{"formula": "V10AgAu", "sg": "C2/m", "xc": "DFT (PBEsol)", "volume per atom [Å³ per atom]": 13.6}
{"formula": "Ca4TaNbN6", "sg": "C2", "xc": "hybrid DFT (HSE06)", "computed min. direct gap [eV]": 2.684}
{"formula": "Hg3PbSe4", "sg": "P-43m", "xc": "PET-OMAD-S (machine-learned potential)", "heat of formation [eV per atom]": -0.20}
{"formula": "GeVTe3", "sg": "R-3", "case": "constrained to the GeCrTe3 lattice", "xc": "r²SCAN+rVV10", "DOS within ~0.2 eV of EF [states/eV per atom]": 0.230, "spin polarisation near the Fermi level [%]": 94.13, "highest spin magnetic moment among all atomic sites [μ_B]": 2.085}
{"formula": "KPbSb", "sg": "P63mc", "xc": "DFT (LDA)", "remark": "without LO-TO splitting", "highest optical phonon frequency at Γ [1/cm]": 158}
{"formula": "1T-hafnium diselenide", "sg": "P-3m1", "case": "biaxial ε∥ = -3.6%, (0001) plane", "xc": "r²SCAN+D3(BJ)+SOC", "total energy per atom referenced to zero strain [meV/atom]": 32.54, "mean in-plane stress σ∥ (positive = tensile) [GPa]": -6.117}
{"formula": "ferroelectric lithium niobate", "case": "biaxial ε∥ = +2%, (0001) plane", "xc": "DFT (r2SCAN)", "total energy per atom referenced to zero strain [meV/atom]": 5.749, "mean in-plane stress σ∥ (positive = tensile) [GPa]": 4.197}
{"formula": "iron tetranitride", "sg": "P-1", "xc": "DFT (LDA)", "computed Eg [eV]": 0.00}
{"formula": "copper", "sg": "Fm-3m", "case": "+1.5% equibiaxial strain in (110), other strain components zero", "xc": "DFT (PBEsol)", "remark": "doubtful: two programs disagree under PBEsol", "total energy per atom referenced to zero strain [meV/atom]": 6.083}
{"formula": "calcium pyrovanadate", "sg": "P-1", "case": "+2% equibiaxial strain in (001), other strain components zero", "xc": "hybrid DFT (HSE06)", "computed min. direct gap [eV]": 4.491, "lab value": "unstrained Ca2V2O7 (P-1): band gap = 2.67 eV (powder, UV-visible absorption edge)"}
{"formula": "BaLaAl2Ge2", "sg": "P-3m1", "xc": "SCAN+rVV10", "computed Eg [eV]": 0.00}
{"formula": "Bi5SbO8S", "sg": "P1", "xc": "DFT (PBEsol)", "electron effective mass m* [m_0]": 0.45}
{"formula": "Sc2PtGa3", "sg": "P3m1", "xc": "PET-MAD-S 1.6 (machine-learned potential)", "stiffness matrix element C44 [GPa]": 56.95, "Poisson's ratio (Voigt–Reuss–Hill average)": 0.288, "polycrystalline longitudinal elastic wave velocity vl [km/s]": 4.493, "transverse acoustic velocity vT in polycrystalline form [km/s]": 2.452, "elastic-constant Debye temperature TD [K]": 310.5}
{"formula": "SnPt2S6", "sg": "C2/m", "xc": "HSE06+D3(BJ)", "computed Eg [eV]": 1.67}
{"formula": "ZrW2Si2", "sg": "P4/mbm", "xc": "r²SCAN+SOC", "DOS within ~0.2 eV of EF [states/eV per atom]": 0.599}
{"formula": "SrBi2O4", "sg": "C2/m", "xc": "PET-MAD-S 1.6+D3(BJ) (machine-learned potential)", "remark": "without LO-TO splitting", "highest optical phonon frequency at Γ [1/cm]": 679}